Calculations on monoclinic SiGe<sub>2</sub>N<sub>4</sub> in P2<sub>1</sub>/m, monoclinic ([001], [010] shear strain component = +4.5%) with DFT-PBEsol yield a calculated minimum vertical band gap of 2.797 eV.
Calculations on orthorhombic Sr<sub>2</sub>CaF<sub>6</sub> in Immm, orthorhombic (ε<sub>biax</sub> = +1.2% in the (001) plane) with r2SCAN0 yield a calculated minimum vertical band gap of 10.31 eV.
Calculations on HfZrSSe3 in P3m1 (+0.75% biaxial strain in the (0001) plane) with DFT-r2SCAN yield a calculated minimum vertical band gap of 1.240 eV.
With DFT-PBE, we obtain for monoclinic Pb<sub>7</sub>SeTe<sub>6</sub> in C2/m, monoclinic (ε<sub>biax</sub> = +0.8% in the (001) plane) a calculated minimum vertical band gap of 0.500 eV.
With HSE06@PBE, we obtain for orthorhombic Ba<sub>3</sub>B<sub>2</sub>As<sub>4</sub> in P2<sub>1</sub>2<sub>1</sub>2<sub>1</sub>, orthorhombic (at 4 GPa) a calculated minimum vertical band gap of 1.544 eV.
Calculations on Ca2Mg4SbBi3 in Cm (on the lattice of Ca2Mg4AsBi3) with HSE06@PBE yield a calculated minimum vertical band gap of 1.506 eV.
Calculations on Ga2AlN3 in Immm with DFT-PBE yield a calculated minimum vertical band gap of 1.454 eV. As measured, Ga2AlN3 (alloy, P63mc) has a band gap of 4.09 eV (film, photoluminescence peak).
Calculations on 2H delafossite copper indium oxide (ε<sub>biax</sub> = -1% in the (0001) plane) with HSEsol yield a calculated minimum vertical band gap of 2.631 eV.
With GW (G0W0@PBE), we obtain for rhombohedral Zr<sub>2</sub>Fe<sub>2</sub>AsI in R3m, rhombohedral ([1-100], [0001] shear strain component = +3.6%) a calculated minimum vertical band gap of 0.231 eV.
With DFT-PBEsol, we obtain for MgZnTe2 in P-4m2 (+3% biaxial strain in the (001) plane, other dimensions held) a calculated minimum vertical band gap of 1.283 eV.
With DFT-HSE06, we obtain for rhombohedral PbCdSeTe in R3m, rhombohedral (at 1.5 GPa) a calculated minimum vertical band gap of 1.280 eV.
With DFT-HSE06, we obtain for rhombohedral Si<sub>2</sub>GeSn in R3m, rhombohedral a calculated minimum vertical band gap of 0.497 eV.
With PBE0@PBE, we obtain for orthorhombic SnGeS<sub>2</sub> in Pmc2<sub>1</sub>, orthorhombic (in the unit cell of PbGeS<sub>2</sub>) a calculated minimum vertical band gap of 2.205 eV.
Calculations on tetragonal Sr<sub>3</sub>HfTi<sub>2</sub>O<sub>9</sub> in P4/mmm, tetragonal (ε<sub>biax</sub> = -1% in the (001) plane) with HSEsol yield a calculated minimum vertical band gap of 3.522 eV.
Calculations on monoclinic TiSi<sub>2</sub>N<sub>4</sub> in Cc, monoclinic with GFN1-xTB (tight binding) yield a calculated minimum vertical band gap of 1.079 eV.
Calculations on AuAlCl4 in C2/m with PBEsol+D3 yield a calculated minimum vertical band gap of 2.107 eV.
Calculations on NaBrF in I4/mmm (at 4.5 GPa) with GW (G0W0@PBE) yield a calculated minimum vertical band gap of 3.552 eV.
With vdW-DF, we obtain for monoclinic CdSiO<sub>3</sub> (cadmium metasilicate) in C2/m, monoclinic a calculated minimum vertical band gap of 2.333 eV. In experiments on CdSiO3 (P21/c), the band gap is 5.1 eV (powder, 10 K, synchrotron UV-VUV luminescence excitation edge).
Calculations on cubic CaF<sub>2</sub> (calcium difluoride) in Fm-3m, cubic (ε<sub>biax</sub> = +1% in the (001) plane) with GW (G0W0@PBE) yield a calculated minimum vertical band gap of 10.46 eV. Measurements on unstrained CaF2 (Fm-3m) find a smallest direct gap of 12.1 eV (far-UV reflectance).
Calculations on tetragonal LiInO<sub>2</sub> (lithium indate) in I4<sub>1</sub>/amd, tetragonal (ε<sub>biax</sub> = +1.2% in the (001) plane) with PBE+D3(BJ) yield a calculated minimum vertical band gap of 2.359 eV.
With DFT-HSE06, we obtain for In2ZrN2S2 in P-6m2 (at 4 GPa) a calculated minimum vertical band gap of 0.192 eV.
Calculations on ScZn2S3F in P-6m2 with DFT-PBEsol yield a calculated minimum vertical band gap of 1.646 eV.
With r2SCAN+D3(BJ), we obtain for wurtzite cadmium(II) telluride in P6<sub>3</sub>mc, hexagonal a calculated minimum vertical band gap of 1.253 eV. When CdTe (P63mc) is measured, the band gap is 1.47 eV (film, UV-Vis absorption).
With DFT-r2SCAN, we obtain for Ge3Si3N8 in P-6 a calculated minimum vertical band gap of 3.803 eV.
With DFT (LDA), we obtain for monoclinic Mg<sub>4</sub>CdHgO<sub>6</sub> in P2/m, monoclinic a calculated minimum vertical band gap of 1.445 eV.
With DFT-HSE06, we obtain for an atomically thin sheet of WSeTe (+1.5% equibiaxial in-plane strain) a calculated minimum vertical band gap of 1.590 eV.
Calculations on β-dizinc pyrophosphate in C2/m, monoclinic with HSE06@PBE yield a calculated minimum vertical band gap of 6.113 eV.
Calculations on an atomically thin sheet of SnSSe with DFT-HSE06 yield a calculated minimum vertical band gap of 1.899 eV.
Calculations on orthorhombic Hf<sub>3</sub>ZrO<sub>8</sub> in Pmm2, orthorhombic with LAK yield a calculated minimum vertical band gap of 5.228 eV.
Calculations on CsPbIBr2 in P4/mmm with PBE+D3 yield a calculated minimum vertical band gap of 1.435 eV.
With DFT-HSE06, we obtain for wurtzite indium monoarsenide a calculated minimum vertical band gap of 0.189 eV. Experimentally, InAs (wurtzite, P63mc) has a band gap of 0.48 eV (nanostructure, 10 K, polarized photocurrent spectroscopy).
With GW (G0W0@PBE), we obtain for rhombohedral KO<sub>3</sub>Br in R3m, rhombohedral a calculated minimum vertical band gap of 5.972 eV.